First-principles data

With r²SCAN, we obtain for Al2SnO5 (Pnnm) a volume of 12.5 Å³/atom.
With r²SCAN, we obtain for Fe6Ge2Si (P-62m) a volume of 12.2 Å³/atom.
With r2SCAN+rVV10, we obtain for Ag2FeSnSe4 (Pmn2_1) a volume of 25.9 Å³/atom.
Experiment gives CsCu5S3 (Pmma) a volume of 18.95 Å³/atom (300 K, diffraction). Calculations on o-CsCu5S3 with r²SCAN yield a volume of 18.7 Å³/atom.
With r²SCAN, we obtain for Ti2VPd (P4/mmm) a volume of 15.4 Å³/atom.
Calculations on Cu3Au-type Mn3Ge with r²SCAN yield a volume of 13.8 Å³/atom.
Calculations on Ag2Mn2Fe(PO4)3 (C2) with r2SCAN+U yield a volume of 11.5 Å³/atom.
With r2SCAN+rVV10, we obtain for Mg4TeSe3 (I-42m) a volume of 27.7 Å³/atom.
Calculations on HfMn (Pm-3m) with r²SCAN yield a volume of 17.8 Å³/atom.
Calculations on NaScTiO4 (P21) (no spin) with r²SCAN yield a volume of 11.1 Å³/atom.
Calculations on Co2MnGe (Fm-3m) with r²SCAN yield a volume of 11.5 Å³/atom.
Calculations on HfOS (P2_13) with r2SCAN+rVV10 yield a volume of 15.1 Å³/atom.
With r²SCAN, we obtain for YSc5N6 (C2/m) a volume of 11.9 Å³/atom.
With r²SCAN, we obtain for LaRhGe (Pnma) a volume of 20.7 Å³/atom.
With r²SCAN, we obtain for Be2TeSe (I-42d) a volume of 19.8 Å³/atom.
Measurements on LiZnPH2O5 (Pca21) find a volume of 10.40 Å³/atom (293 K, diffraction). Calculations on ABW-type LiZnPO4·H2O with r2SCAN+rVV10 yield a volume of 10.4 Å³/atom.
With r²SCAN, we obtain for HgTeO3 (P-1) a volume of 15.9 Å³/atom.
With r²SCAN, we obtain for Sc2Se2S (Fddd) a volume of 23.2 Å³/atom.
In the lab, VTe (P63/mmc) shows a volume of 20.61 Å³/atom (diffraction). With r2SCAN+rVV10, we obtain for VTe (Pmmn) (treated as non-magnetic) a volume of 23.4 Å³/atom.
Experimentally, BAs (F-43m) has a volume of 13.63 Å³/atom (diffraction). With HSEsol, we obtain for c-BAs a volume of 13.4 Å³/atom.
Calculations on B2 RhAl with r²SCAN yield a volume of 13.2 Å³/atom.
With r²SCAN, we obtain for ErNbSi (P4/nmm) a volume of 20.3 Å³/atom.
With r²SCAN, we obtain for TiV5C6 (C2/m) a volume of 9.1 Å³/atom.
With r²SCAN, we obtain for Li6Sn2O7 (P-1) a volume of 10.2 Å³/atom.